Computed values

DFT-LDA run on LaNi2Si (space group R-3m), (11-20) surface, 6.0 Å film finished: surface energy = 1.78 J/m²
HSE03 run on Sn2ZrSe6 (space group C2/m), sheet, 2 layers finished: theoretical band gap = 0.69 eV
DFT (PBE) run on SnPb4SeS4 (space group Imm2) finished: D_calc = 7.054 g cm⁻³, mean nearest-neighbour distance = 2.961 Å, a-axis length = 4.247 Å, unit-cell edge length b = 6.015 Å, cell parameter along the c axis = 21.28 Å, mean nearest-neighbour (NN) distance of sulfur for a coordination number of 6 = 2.998 Å
rVV10 run on MoWTe4 (space group P21/m) finished: density of states within about 0.4 eV of the Fermi energy = 0.326 states/eV per atom
PET-MAD-S 1.6 (machine-learned potential) run on Nb2CN (11-20) (space group P3m1), 6.6 Å film finished: surface energy = 1.81 J/m²
DFT (PBEsol) run on Te4TiGeO12 (space group P-1) finished: D_calc = 4.934 g cm⁻³, mean nearest-neighbour distance = 1.898 Å, a-axis length = 5.305 Å, unit-cell edge length b = 6.947 Å, cell parameter along the c axis = 7.518 Å, mean nearest-neighbour (NN) distance of germanium for a coordination number of 6 = 1.902 Å
PET-MAD-S 1.6 (machine-learned potential) run on SnSi5C6 (space group Pm) finished: E_form = -0.08 eV atom⁻¹
DFT (PBEsol) run on beta-lithium aluminide (110), 4.5 Å film finished: mean nearest-neighbour distance = 2.685 Å, separation of the film's two opposite outermost atomic planes = 2.629 Å, shortest nearest-neighbor distance = 2.615 Å
PET-MAD-S 1.6 (machine-learned potential) run on Zn2STe (space group P3m1) finished: volume = 24.0 Å^3/atom
r2SCAN meta-GGA run on HgCd5S3Te3 (space group P3m1), Sb_Te center (site 2 of 3), 1 in 9 (remark: doubtful: the moment doesn't fit the electron count, so bands are partly filled on this k-mesh) finished: total spin magnetic moment of the cell = 0.556 μB, max. atomic spin moment ms = 0.116 μB
SevenNet-l3i5 (machine-learned potential) run on MnMg2Se3 (space group C2/m), Cl_Se center (site 2 of 2), 1 in 18 finished: substitution energy E_sub = -0.43 eV
DFT (PBEsol) run on Cd2MgS3 (010) (space group Imm2), 18.4 Å film finished: E_vac − E_CBM = 4.43 eV
MACE-MPA-0+D3(BJ) (machine-learned potential) run on Al3In3Sb4As2 (space group Cm) finished: transverse wave speed cT in a polycrystalline solid = 2.068 km s⁻¹, θD^el = 223.5 K
rev-vdW-DF2 run on B11 AgZr (110), 9.7 Å film finished: density of states within about 0.2 eV of the Fermi energy = 0.818 states/eV per atom
SCAN run on epsilon-FeSi (space group P213), (001) surface, 8.8 Å film finished: max. atomic spin moment ms = 2.527 μB
DFT (PBE) run on wurtzite cadmium selenide (10-10) (space group P63mc), 14.9 Å film (remark: doubtful: it includes the strain energy of another functional's geometry) finished: surface energy = 0.23 J/m²
PET-OMat-S (machine-learned potential) run on Pt2GeSi (space group Pmma) (remark: without LO-TO splitting) finished: top zone-centre optical mode = 331 cm-1
DFT (PBE) run on W3GeSi5 (space group Cm), O_i^0 center, 27-atom cell finished: density of states within about 0.4 eV of the Fermi energy = 0.197 states/eV per atom
PBEsol+D3 run on zinc metastannate (space group C2/m) (remark: doubtful) finished: mh* (harmonic average over directions) = 3.000 m₀
PBE+D3(BJ) run on HfTiSSe3 (space group P3m1), neutral S vacancy, 24-atom cell finished: mean radial shift ⟨Δr⟩ of the defect's first neighbours (negative if inward) = 0.274 Å, greatest distance moved by any host atom = 0.282 Å
r2SCAN meta-GGA run on RbBi2 (space group Fd-3m), Cd substituting for Bi, 6.25% Cd finished: a-axis length = 9.592 Å, average distance from the impurity site to the 6 nearest atoms = 3.320 Å, relative change in volume per atom = -1.660 %
DFT (PBEsol) run on InBiC3N6 (space group R3c), Si substituting for Bi, 1 in 4 (remark: doubtful) finished: total spin magnetic moment of the cell = 0.124 μB, max. atomic spin moment ms = 0.023 μB
DFT (PBE) run on GeSiN2O (space group P21) finished: theoretical largest energy gap near the Fermi level = 3.548 eV, theoretical E_LUMO − E_HOMO = 3.548 eV
revPBE run on rock-salt sodium fluoride (space group Fm-3m) finished: arithmetic mean of the Voigt and Reuss shear moduli = 25.89 GPa, Hill-averaged Young's modulus = 63.30 GPa, elastic stiffness coefficient c11 = 73.64 GPa, elastic stiffness coefficient c12 = 20.24 GPa, elastic stiffness coefficient c44 = 25.36 GPa, VRH Poisson's ratio = 0.223 [experiment: shear modulus 30.7 GPa, Young's modulus 76 GPa, C11 108.5 GPa (4.2 K), C12 23.8 GPa (NaCl type, single crystal, 300 K), C44 28 GPa (villiaumite, single crystal, 298 K), Poisson's ratio 0.236 (NaCl structure, polycrystal, 298 K, Voigt-Reuss-Hill average of single-crystal constants, from single-crystal elastic constants)]